{"compound": "MgCd2Hg2Te5", "space_group": "Cm", "method": "HSE", "calculated energy band gap [eV]": 1.13}
{"compound": "BaYSe2F", "space_group": "P4/mmm", "method": "HSE", "calculated energy band gap [eV]": 2.40}
{"compound": "α-germanium selenide", "system": "+1.5% uniaxial strain along [010], other dimensions held", "measured": "unstrained GeSe (Pnma): band gap 1.0 eV (single crystal, optical absorption)", "method": "GW (G0W0 from r2SCAN)", "calculated energy band gap [eV]": 1.52}
{"compound": "famatinite-type In3GaAs4", "measured": "In0.75Ga0.25As (alloy, F-43m): band gap 0.57 eV (12 K, band-to-band photoluminescence peak)", "method": "HSE", "calculated energy band gap [eV]": 0.55}
{"compound": "Mg2PbZnTe4", "space_group": "Pm", "method": "r²SCAN", "calculated energy band gap [eV]": 0.97}
{"compound": "In7P5As2", "space_group": "I-4m2", "system": "+4.5% biaxial strain in the (100) plane, other dimensions held", "method": "HSE", "calculated energy band gap [eV]": 0.36}
{"compound": "Ag2InGaSe4", "space_group": "I-4", "measured": "AgGa0.5In0.5Se2 (alloy, I-42d): band gap 1.4 eV (optical transmission edge)", "method": "evGW0@PBEsol", "calculated energy band gap [eV]": 2.28}
{"compound": "GaAl3N2Sb2", "space_group": "Pm", "method": "sX-LDA", "calculated energy band gap [eV]": 0.00}